Simulation summary

(NH4)4P4O12 [Cmce, no. 64]; diffusion Monte Carlo on cohesion (with LDA's fixed nodes, against r2SCAN+rVV10); diffusion Monte Carlo correction to the cohesive energy 0.00 eV atom⁻¹
Ba2Al2Se5 [Pbca, no. 61]; DFT-r2SCAN; volume per atom 31.3 Å^3/atom
CoMn2WO6 [R3, no. 146]; r2SCAN+U; B0 152 GPa
Cs4InSn2Bi(112) surface [C2/c, no. 15]; DFT-r2SCAN; surface energy per unit area 0.20 J/m2
Cu2FeF6 [Pnnn]; r2SCAN+U; net spin moment 0.44 μB/atom
CsClO4 [Pnma, no. 62]; DFT-r2SCAN; B0 15 GPa; vs experiment: bulk modulus 15 GPa
TlCu3O6 [Cmmm, no. 65]; r2SCAN+U; net spin moment 0.00 μB/atom
Sn [P6/mmm], no spin; r2SCAN+U+rVV10; volume per atom 27.0 Å^3/atom; vs experiment: Sn (I41/amd): volume 27.05 Å³/atom (diffraction)
GaP3N6 [P21/c]; r2SCAN+rVV10; ΔEf -0.59 eV atom⁻¹
Tl5PbSi3 [I4/mmm, no. 139]; DFT-r2SCAN; net spin moment 0.00 μB/atom
MoS [Pm]; r2SCAN+rVV10; volume per atom 17.4 Å^3/atom
Na3Co4Sn13(100) surface [Pm-3n, no. 223], non-spin-polarized; DFT-r2SCAN; surface energy per unit area 0.57 J/m2
MgV2Se3 [P63/mmc, no. 194]; DFT-HSE06; computed Eg^dir 2.87 eV
AgCd2AlO4 [I-42m, no. 121]; DFT-r2SCAN; D_calc 6.14 g/cm^3; ΔE vs. competing phases 92 meV per atom; atomisation energy per atom 4.11 eV atom⁻¹
Au2(Se2)2(S2O6) [C2/m, no. 12], non-spin-polarized; r2SCAN+rVV10; ΔEf -0.66 eV atom⁻¹
CoAl2Si [C2/m]; DFT-r2SCAN; ΔEf -0.24 eV atom⁻¹